Simulation summary

Compound	Symmetry	Case	lab value	Method	Remark	Result
ZrW2O8	P-3m1	-	ZrW2O8 (P213): band gap 4.0 eV	r2SCAN+rVV10	doubtful: it relaxed to a cell whose proportions differ from the given one's by over 8%	theoretical E_g 4.0 eV
MoPd2	Immm	-	-	HISS	-	electronic density of states near the Fermi level (within about 0.2 eV) 0.485 states/eV per atom; ⟨v_F⟩ 6.295 10⁵ m/s
Rh3Pd3Zn3InGa2	Cmm2	at a pressure of 8 GPa	-	DFT (PBEsol)	-	V/N 14 A^3/atom
K4CdAs2	R-3m	-	-	M11-L	-	theoretical smallest direct gap 0.869 eV
MgHg4STe4	I-4m2	-	-	DFT (r2SCAN)	without LO-TO splitting	highest phonon wavenumber at q = 0 (without LO–TO splitting) 270 cm⁻¹
Ga2TeSe	P-6m2	-	-	r2SCAN+D3(BJ)	-	min. optical phonon freq. at Γ (imag. as negative) 18.19 cm⁻¹
GaVO4	C2/m	-	-	r2SCAN+D3(BJ)	-	theoretical smallest direct gap 2.693 eV
Hg4STeSe2	Cm	-	-	DFT (r2SCAN)	-	theoretical E_g 0.0 eV